Calculated properties

Within PBE, cubic copper(I) selenide [Pn-3m] (at 3 GPa) is found to have an average volume per atom of 23.0 Å^3/atom. In experiments on Cu2Se (F-43m) at ambient pressure, the volume is 16.60 Å³/atom (diffraction). Within MACE-MPA-0 (machine-learned potential), FeRu [P4/nmm] (-1.5% biaxial strain in the (001) plane) is found to have an average volume per atom of 12.6 Å^3/atom. Within PET-OMat-S (machine-learned potential), AgCuBr2 [P3m1] (+1% biaxial strain in the (0001) plane) is found to have an average volume per atom of 27.0 Å^3/atom. Within MACE-MPA-0 (machine-learned potential), ScGe2NbO8 [I-4] (+1% uniaxial strain along [001]) is found to have an average volume per atom of 10.5 Å^3/atom. monoclinic InGa5N6 [Cm] was studied in r²SCAN, where its average volume per atom equals 12.1 Å^3/atom. titanium dioxide(B) (-2% uniaxial strain along [010]) was studied in PET-OMAD-S (machine-learned potential), where its average volume per atom equals 11.7 Å^3/atom. As measured, unstrained TiO2 (P42/mnm) has a volume of 10.38 Å³/atom (diffraction). Within GFN1-xTB (tight binding), ZrV4N5 [Immm] (-1.2% uniaxial strain along [100]) (remark: doubtful: it relaxed to a cell whose proportions differ from the given one's by over 8%) is found to have an average volume per atom of 8.6 Å^3/atom. trigonal InScO3 [P3m1] was studied in PBE, where its average volume per atom equals 12.2 Å^3/atom. 1T-SnSSe was studied in PBE+D3(BJ), where its average volume per atom equals 24.0 Å^3/atom. orthorhombic Ti2N2O [Cmc2_1] was studied in PBEsol, where its average volume per atom equals 16.3 Å^3/atom. Within MACE-MPA-0 (machine-learned potential), half-Heusler ScNiSb [F-43m] is found to have an average volume per atom of 19.0 Å^3/atom. Within rSCAN, bismuth-I (-1% biaxial strain in the (0001) plane) is found to have an average volume per atom of 36.6 Å^3/atom. Experimentally, unstrained Bi (R-3m) has a volume of 35.39 Å³/atom (diffraction).